crystal & symmetry & system & measured & functional & result \\
\hline
MgAl2 & P-3m1 & - & - & LDA & a-axis length 2.941 Å; c-axis lattice parameter 7.091 Å \\
Al2AsGaIn3P5 & P1, no. 1 & - & - & PBE & a-axis length 4.068 Å; length of lattice vector b 7.057 Å; c-axis lattice parameter 10.79 Å; ρ_calc 4.040 g cm⁻³; average nearest-neighbor distance ⟨dNN⟩ 2.442 Å; Ga–neighbour distance averaged over the 4 closest atoms 2.432 Å \\
AlN3Sc2 & Cmcm, no. 63 & - & - & LDA & a-axis length 4.365 Å; length of lattice vector b 12.76 Å; c-axis lattice parameter 4.342 Å; ρ_calc 4.363 g cm⁻³; average nearest-neighbor distance ⟨dNN⟩ 2.074 Å; minimum interatomic distance 2.002 Å \\
Pt2S2SeTe & Pm, no. 6 & As_Te center, 1 out of 4 & - & PBE+D3(BJ) & a-axis length 4.875 Å; length of lattice vector b 3.706 Å; c-axis lattice parameter 6.463 Å; mean distance between the dopant and its 3 nearest neighbours 2.546 Å; volumetric strain based on volume per atom -1.966 % \\
hexagonal NiSe & - & Fe_Ni center, 1 out of 16 & - & PBEsol & a-axis length 3.648 Å; c-axis lattice parameter 5.109 Å; mean distance between the dopant and its 8 nearest neighbours 2.472 Å; volumetric strain based on volume per atom -0.107 % \\
rock-salt SSr & Fm-3m, no. 225 & - & a = 6.02 Å (cubic), density 3.7 g/cm³ (NaCl type) & r2SCAN & a-axis length 6.047 Å; ρ_calc 3.596 g cm⁻³; average nearest-neighbor distance ⟨dNN⟩ 3.023 Å; S–neighbour distance averaged over the 6 closest atoms 3.023 Å \\
MoSe2Te2W & P3m1, no. 156 & - & - & rev-vdW-DF2 & a-axis length 3.418 Å; c-axis lattice parameter 13.55 Å \\
Ti4AgCu & P4/mmm & - & - & PBEsol & a-axis length 2.902 Å; c-axis lattice parameter 11.18 Å; ρ_calc 6.398 g cm⁻³; average nearest-neighbor distance ⟨dNN⟩ 2.738 Å; minimum interatomic distance 2.669 Å \\
Ca3LaSi8 & P-4m2 & - & - & r2SCAN & a-axis length 4.337 Å; c-axis lattice parameter 13.42 Å \\
PtSeSn & P213, no. 198 & Bi_Sn center, 1 out of 8 & - & PBE & a-axis length 6.392 Å; mean distance between the dopant and its 4 nearest neighbours 2.744 Å; volumetric strain based on volume per atom 1.233 % \\
MgH2MoO5 & P-1 & - & a = 5.662, b = 5.861, c = 6.869 Å (diffraction, on the paper's own axes) & PBE & a-axis length 5.743 Å; length of lattice vector b 5.866 Å; c-axis lattice parameter 6.998 Å \\
NiBNBi & P4/nmm & - & - & PBE+D3(BJ) & a-axis length 3.623 Å; c-axis lattice parameter 7.903 Å; ρ_calc 9.361 g cm⁻³; average nearest-neighbor distance ⟨dNN⟩ 1.889 Å; avg. interlayer spacing 7.903 Å \\